Task: estimate the PBE result for KNbO₃ (#221) (+2% equibiaxial strain in (001), other strain components zero).
Answer: computed band-gap energy 1.46 eV

Task: estimate the PBE+D3 result for chalcopyrite CuInSe2 (I-42d) (+2% uniaxial strain along [001]).
Answer: computed band-gap energy 0.00 eV
As measured, unstrained CuInSe2 (chalcopyrite, I-42d) has a band gap of 1.02 eV.

Task: estimate the PBE result for GeO₂ (#96).
Answer: mean atomic volume 15.8 A^3/atom
As measured, GeO2 (P42/mnm) has a volume of 9.20 Å³/atom (diffraction).

Q: What does PBE+D3(BJ) give for SnMgS₂ (#107)?
A: The bulk modulus K is 56 GPa.

Q: What does PBE give for La₂LuAlO₆ (#6) (remark: doubtful)?
A: The harmonic average of the effective mass of holes over crystal directions is 2.232 m₀.

Q: What does PBE+D3+U give for Zn2SeTe (P3m1)?
A: The mean atomic volume is 25.2 A^3/atom.

Q: What does PBEsol give for Sn₂GeSiO₈ (#5) (uniaxially strained by +3% along [100])?
A: The computed band-gap energy is 2.67 eV.

Q: What does LAK give for PbZrO3 (Amm2) (+1.6% biaxial strain in the (001) plane) (remark: doubtful)?
A: The harmonic average of the effective mass of holes over crystal directions is 0.677 m₀.